* CuAg (space group P-6m2): SevenNet-0 (machine-learned potential) bulk modulus 101 GPa
* Li2Ta2SeS3 (space group P3m1): PET-OMat-S (machine-learned potential) atomic volume 16.4 A^3/atom
* Ra2Zn4AsP3 (space group Amm2): PET-MAD-S 1.6 (machine-learned potential) isotropic shear modulus μ (Hill approximation) 26.59 GPa, E_VRH 68.18 GPa, Poisson's ratio from the Hill-averaged bulk and shear moduli 0.282, polycrystalline longitudinal sound velocity 3.707 km/s, isotropic aggregate VS 2.042 km/s, θD from elastic constants 238.4 K
* calcium gallium phosphide Ca4GaP (space group P4/mmm, #123): DFT (PBEsol) bulk modulus 37 GPa
* ordered W0.75Mo0.25 (space group P4/mmm, #123): EAM (force field) atomic volume 15.9 A^3/atom
* WZ InP, uniaxially strained by -0.8% along [11-20]: hybrid DFT (HSE06) length of lattice vector a 4.168 angstrom, length of lattice vector c 6.843 angstrom, mass density 4.730 g/cm^3, average nearest-neighbor distance ⟨dNN⟩ 2.548 angstrom, d_min(In–first shell) 2.548 angstrom, maximum distance from In to its first-shell neighbors 2.560 angstrom; vs measured: InP (P63mc): a = 4.142, c = 6.801 Å (nanostructure, X-ray diffraction); unstrained InP (F-43m): density 4.79 g/cm³ (theoretical density)
* Mg4LaAg intermetallic (space group P4/mmm, #123): r²SCAN-L atomic volume 23.2 A^3/atom
* Rb2LiAlF6 (space group P-3m1): DFT (PBEsol) computed minimum direct energy gap 7.032 eV
* HfMoSi2C4 (space group P3m1, #156), (0001)-plane biaxial strain: +1%: LDA+SOC computed E_gap 0.00 eV
* TaNb2 intermetallic (space group Cmmm, #65): PET-OMat-S (machine-learned potential) enthalpy of formation 0.00 eV per atom
* ordered NaMgP0.5Sb0.5 (space group P4mm, #99): PET-OMat-S (machine-learned potential) frequency of the lowest Γ-point optical mode (negative values denote imaginary frequencies) 63.91 cm⁻¹
* magnesium bismuth oxide Mg4Bi6O13 (space group Amm2, #38): MS-PBEl (remark: doubtful: it includes the strain energy of another functional's geometry) enthalpy of formation -1.53 eV per atom
* MgAsO3 (space group R-3, #148): DFT (r2SCAN) (remark: without LO-TO splitting) maximum zone-center phonon frequency (no LO-TO splitting) 690 cm⁻¹
* InGa4P5 (space group I-4m2): DFT (PBEsol) frequency of the lowest Γ-point optical mode (negative values denote imaginary frequencies) 61.97 cm⁻¹, mean clamped-ion dielectric constant 10.86, mean phonon thermal conductivity κph at a temperature of 300 K 43.16 W/(m·K), lattice thermal conductivity κ⊥ (normal to c) at 300 K 50.65 W/(m·K), average κL at 300 K (isotopically pure) 45.45 W/(m·K), long-wavelength refractive index n∞ averaged over polarisation directions 3.295
* Ti2Co intermetallic (space group I4/mmm, #139), P = 8 GPa: optB88-vdW net magnetization 0.01 μB per atom
* Ba3HgN2O (space group P4/mmm, #123): DFT (r2SCAN) atomic volume 23.1 A^3/atom